r2SCAN predicts that Ag₂ZnCl₄ (I4̄2m) has a static dielectric constant κ of 6.7. r2SCAN gives CsAcTe₂ (P6₃/mmc) a static dielectric constant κ of 10.7. PBEsol predicts that Ca4Po3Te (Pm-3m) (+3.6% biaxial strain in the (001) plane, other dimensions held) has a static dielectric constant κ of 16.1. PBEsol predicts that BeO (P42/mnm) (+4.5% uniaxial strain along [100], other dimensions held) has a static dielectric constant κ of 7.4. Measurements on unstrained BeO (P63mc) find a static permittivity of 6.6 (microwave). PBEsol predicts that Bi₂Se₃ (P2₁/m) (remark: doubtful) has a static dielectric constant κ of 51.6. In the lab, Bi2Se3 (rhombohedral layered (tetradymite type), R-3m) shows a static permittivity of 100 (single crystal, in the basal plane, 300 K, far-infrared reflectivity). r2SCAN predicts that Sr₂GeO₄ (Ama2) (-3% biaxial strain in the (010) plane, other dimensions held) has a static dielectric constant κ of 10.0. r²SCAN+D3(BJ) predicts that K₃H₂F (Immm) has a static dielectric constant κ of 6.3. PBEsol predicts that Na₂La₄Ta₂S₁₁O (P1) (at 3 GPa) has a static dielectric constant κ of 26.9. r2SCAN gives ZrPd2O6 (P-31m) (-1% uniaxial strain along [1-100]) a static dielectric constant κ of 22.8. r²SCAN+D3(BJ)-ATM gives Ba3Sc2Cu2O5S2 (I4/mmm) a static dielectric constant κ of 21.1. r2SCAN predicts that Cd₆S₂TeSe₃ (Cm) (remark: doubtful) has a static dielectric constant κ of 10.2. r2SCAN gives Al₃BN₄ (P4̄3m) (at 1.5 GPa) a static dielectric constant κ of 9.5. r²SCAN+D4 gives BaHBrCl (Pm) (+0.5% biaxial strain in the (001) plane) a static dielectric constant κ of 8.0. PBEsol predicts that Mg₂Zn₄Se₄STe (P1) has a static dielectric constant κ of 9.4. r²SCAN+D3(BJ)-ATM predicts that SrAs₂O₆ (C2/m) (on the lattice of SrV2O6) has a static dielectric constant κ of 15.0. PBEsol gives Na₃MoO₃F₃ (R3) (-4.5% biaxial strain in the (0001) plane, other dimensions held) a static dielectric constant κ of 5.7. PBEsol predicts that ordered BeS₀.₅Te₀.₅ (I4̄2d) (+1.2% biaxial strain in the (001) plane) has a static dielectric constant κ of 8.5. PBEsol predicts that Ba₆ZrSe₅S₃ (Fmm2) has a static dielectric constant κ of 14.7. PBEsol predicts that Al₅P₂SbAs₂ (C2) has a static dielectric constant κ of 11.8. PBEsol predicts that LiN₃ (R3̄m) has a static dielectric constant κ of 9.2. r²SCAN+D3(BJ) predicts that YSeF (P4/nmm) has a static dielectric constant κ of 16.0. r2SCAN predicts that CsRbBr₂F₂ (I4mm) (at 1 GPa) has a static dielectric constant κ of 7.8. r2SCAN gives Be₄SO₃ (Amm2) a static dielectric constant κ of 9.0. PBEsol gives Ge₂SeS₂ (Cc) (remark: doubtful: a reported test of magnetic order or of stability may not show what is said of it) a static dielectric constant κ of 9.7. r²SCAN+D4 gives cubic RbMgCl₃ (-1% biaxial strain in the (110) plane) a static dielectric constant κ of 7.9. PBEsol predicts that La₂YAlO₆ (R3̄) has a static dielectric constant κ of 29.9. r2SCAN gives SrNbF₇ (P2₁/m) a static dielectric constant κ of 8.8. r2SCAN gives BaCdS₂O₈ (R3̄) a static dielectric constant κ of 8.1. PBEsol predicts that CdGe₂O₅ (C2/c) has a static dielectric constant κ of 13.4. r²SCAN+D3(BJ) predicts that Cd₂Sc₃InO₈ (R3̄m) (-2.4% biaxial strain in the (0001) plane) has a static dielectric constant κ of 12.8. PBEsol gives SrAg₆F₈ (R3̄) (-1.5% uniaxial strain along [1-100]) (remark: doubtful) a static dielectric constant κ of 11.9. r²SCAN+D3(BJ)-ATM gives Mg₂SiO₄ (P3̄m1) (+3% biaxial strain in the (0001) plane, other dimensions held) a static dielectric constant κ of 9.7. In the lab, unstrained Mg2SiO4 (forsterite, Pnma) shows a static permittivity of 6.2 (at 1 MHz).